crystal, space group, system, theory, remark, calculated bandgap energy [eV], measured
C8 Hf4 W3 Zr1, Cm, biaxially strained by +1.2% in the (001) plane, PBE, -, 0.00, -
Sc2Se2Te, -, sheet, r2SCAN, -, 0.91, -
wurtzite Si0.5Ge0.5, -, -, HSE06, -, 0.98, "Si0.5Ge0.5 (alloy, amorphous): optical gap = 1.43 eV (film, hydrogenated a-Si,Ge:H, about 50 at.% Ge, magnetron sputtered, Tauc plot)"
SnGe3, P-3m1, -0.8% biaxial strain in the (0001) plane, HSE06, "doubtful: the step to a band edge, which was taken from another method's bands, may not hold here", 0.00, -
ordered Ge0.5Si0.5O2, Cmmm, external pressure of 6 GPa, PBE0@PBE, -, 6.13, -
Ge2 Si2 Ti3 Zr1, Pm, external pressure of 16 GPa, LDA, -, 0.00, -
Al1 N1, Fm-3m, external pressure of 3 GPa, PBE, -, 4.55, "Al1 N1 (adamantine, P63mc) at ambient pressure: band gap = 6.2 eV (300 K)"
wurtzite CuI, -, -, rSCAN, -, 1.64, "CuI (γ, F-43m): band gap = 3.1 eV (direct)"
Bi1 Sb1 Te3, R3m, shear strain of +3% between the [11-20] and [1-100] directions, PBE+D3(BJ), doubtful: the gap is so narrow that the bands may be crossed or inverted, 0.04, -
F3 Fe1 Na1, Cmcm, biaxially strained by +1.5% in the (010) plane, PBE, -, 0.20, -
SrCaNb2O6, P4/mmm, -, rSCAN, -, 0.00, -
ordered Ge2.5Si0.5N4, Pm, external pressure of 5 GPa, PBE, -, 2.44, -
C4 Mo2 Ta1 W1, P-6m2, uniaxial strain ∥ [1-100]: +3%, PBEsol, -, 0.00, -
AuZn2, I4/mmm, -, revPBE, -, 0.00, -
ordered Sn0.125Si0.875, R3m, "+2% (0001) biaxial strain, out-of-plane dimension fixed", PBE, -, 0.16, -
LiGaO2, P63/mmc, -, LDA, -, 2.89, "LiGaO2 (Pna21): band gap = 5.6 eV (powder, optical band gap)"
B1 C1 Zr2, P4/mmm, lattice fixed to that of Zr2CN, PBEsol, -, 0.00, -
O5 Sb1 Ta1, I4mm, external pressure of 5 GPa, PBE, -, 2.12, -
Ba2BiTaO6, R-3, +3% biaxial strain in the (10-10) plane, PBE0@PBE, -, 4.17, "Ba2BiTaO6 (R-3): band gap = 3.2 eV (film, 40 nm, optical absorption)"
hcp Ge, P63/mmc, -, PBE+rVV10L, -, 0.00, -
Zr5SiN8, F-43m, -, HSE06@PBE, -, 1.94, -
rutile SnO2, P42/mnm, "+3% biaxial strain in the (001) plane, other dimensions held", HSE06@PBE, -, 2.41, "unstrained SnO2 (rutile, P42/mnm): band gap = 3.7 eV (0 K)"
O9 Ru1 Sr3 Ti1 Zr1, P3m1, -, PBEsol, -, 0.00, -
ZrSnS2Se2, P3m1, -, PBE, -, 0.56, -
C5 Nb1 Ta2 Ti2, R3m, "+1% (10-10) biaxial strain, out-of-plane dimension fixed", revPBE, -, 0.00, -
t-HfO2, -, shear strain of +3% between the [100] and [001] directions, PBE, -, 4.71, "unstrained HfO2 (monoclinic, P21/c): band gap = 6.0 eV (approximate)"
Pt1 S4 Zr1, P2/m, biaxially strained by -3% in the (100) plane, HSE06@PBE, -, 0.95, -
La1 Nb1 O4, P-4m2, -, GW (G0W0@PBE), -, 2.28, "La1 Nb1 O4 (monoclinic fergusonite, C2/c): band gap = 4.35 eV (powder, UV-vis diffuse reflectance)"
Ag1 Br1 Ni1 P1, R3m, external pressure of 4.5 GPa, PW91, -, 0.00, -
In1 Sb1 Se2 Te1, R3m, biaxially strained by +1% in the (0001) plane, HSE06@PBE, "doubtful: the step to a band edge, which was taken from another method's bands, may not hold here", 0.26, -
As4 Ge1 Hf1 Sn2, Cm, -, LDA+SOC, doubtful: the gap is so narrow that the bands may be crossed or inverted, 0.12, -
Cd1 O4 Sn2 Zn1, Cm, -, r2SCAN, -, 1.49, -